Compound; Space group; Case; Theory; Result; experiment
Mo (molybdenum); #229; at 15 GPa; DFT (PBEsol); "lattice parameter a 3.080 angstrom; mass per unit volume 10.91 g/cm3; average nearest-neighbor distance ⟨dNN⟩ 2.667 angstrom; minimum first-shell distance around Mo 2.667 angstrom; maximum first-shell Mo–neighbour separation r_max 2.667 angstrom; dilatation ΔV/V -4.690 %"; "Mo (bcc, Im-3m) at ambient pressure: a = 3.14 Å (298 K); Mo (cubic, Im-3m) at ambient pressure: density = 10.2 g/cm³"
BeSO4; I-4; -1.2% biaxial strain in the (001) plane; DFT (PBEsol); "lattice parameter a 4.473 angstrom; c lattice constant 6.977 angstrom; mass per unit volume 2.499 g/cm3; average nearest-neighbor distance ⟨dNN⟩ 1.505 angstrom; minimum first-shell distance around O 1.481 angstrom; maximum first-shell O–neighbour separation r_max 1.622 angstrom"; "unstrained BeSO4 (tetragonal, I-4): a = 4.493, c = 6.894 Å; unstrained BeSO4 (α, tetragonal, I-4): density = 2.44 g/cm³"
LaAuGe; P63mc; -; DFT (r2SCAN); "lattice parameter a 4.490 angstrom; c lattice constant 8.216 angstrom; mass per unit volume 9.457 g/cm3; average nearest-neighbor distance ⟨dNN⟩ 2.804 angstrom; minimum first-shell distance around Ge 2.607 angstrom; maximum first-shell Ge–neighbour separation r_max 2.607 angstrom"; a = 4.462, c = 8.161 Å (diffraction)
ScGaAl2N4; P-42m; +1.2% biaxial strain in the (001) plane; DFT (PBEsol); "lattice parameter a 4.565 angstrom; c lattice constant 4.493 angstrom; mass per unit volume 3.985 g/cm3; average nearest-neighbor distance ⟨dNN⟩ 1.944 angstrom; minimum first-shell distance around Al 1.920 angstrom; maximum first-shell Al–neighbour separation r_max 1.920 angstrom"; -
LiBaAs; P-6m2; at 0.5 GPa; DFT (PBEsol); "lattice parameter a 4.482 angstrom; c lattice constant 4.509 angstrom; mass per unit volume 4.641 g/cm3; average nearest-neighbor distance ⟨dNN⟩ 2.869 angstrom; minimum first-shell distance around As 2.587 angstrom; maximum first-shell As–neighbour separation r_max 2.587 angstrom"; -
MgZnSe2; P3m1; -; DFT (PBEsol); "lattice parameter a 4.081 angstrom; c lattice constant 6.707 angstrom; mass per unit volume 4.251 g/cm3; average nearest-neighbor distance ⟨dNN⟩ 2.472 angstrom"; -
Hf₂Ge; #140; at 3 GPa; DFT (PBEsol); "lattice parameter a 6.501 angstrom; c lattice constant 5.227 angstrom; mass per unit volume 12.92 g/cm3; average nearest-neighbor distance ⟨dNN⟩ 2.726 angstrom; minimum first-shell distance around Hf 2.783 angstrom; maximum first-shell Hf–neighbour separation r_max 3.475 angstrom"; Hf2Ge (I4/mcm) at ambient pressure: a = 6.596, c = 5.291 Å (polycrystal, X-ray powder diffraction)
AlBP₂; #156; -1.5% uniaxial strain along [1-100]; DFT (PBEsol); "lattice parameter a 3.450 angstrom; c lattice constant 5.998 angstrom; mass per unit volume 2.654 g/cm3; average nearest-neighbor distance ⟨dNN⟩ 2.070 angstrom; minimum first-shell distance around B 1.976 angstrom; maximum first-shell B–neighbour separation r_max 2.101 angstrom"; -
B2 BePd; -; -; DFT (PBEsol); "lattice parameter a 2.798 angstrom; mass per unit volume 8.755 g/cm3; average nearest-neighbor distance ⟨dNN⟩ 2.423 angstrom"; a = 2.81 Å (CsCl type), density = 8.54 g/cm³ (X-ray density)
Al₂PAs; #156; -; DFT (PBEsol); "lattice parameter a 3.931 angstrom; c lattice constant 6.461 angstrom; mass per unit volume 3.069 g/cm3; average nearest-neighbor distance ⟨dNN⟩ 2.394 angstrom; minimum first-shell distance around P 2.377 angstrom; maximum first-shell P–neighbour separation r_max 2.391 angstrom"; -
Li₂ZrN₂ (lithium zirconium nitride); #164; -1% uniaxial strain along [11-20]; DFT (PBEsol); "lattice parameter a 3.254 angstrom; c lattice constant 5.434 angstrom; mass per unit volume 4.462 g/cm3; average nearest-neighbor distance ⟨dNN⟩ 2.092 angstrom; minimum first-shell distance around N 2.058 angstrom; maximum first-shell N–neighbour separation r_max 2.239 angstrom"; unstrained Li2ZrN2 (P-3m1): a = 3.282, c = 5.46 Å
rock-salt strontium monoselenide; -; -; DFT (PBEsol); "lattice parameter a 6.204 angstrom; mass per unit volume 4.634 g/cm3; average nearest-neighbor distance ⟨dNN⟩ 3.102 angstrom; minimum first-shell distance around Sr 3.102 angstrom; maximum first-shell Sr–neighbour separation r_max 3.102 angstrom"; a = 6.234 Å (rock-salt (B1)), density = 4.544 g/cm³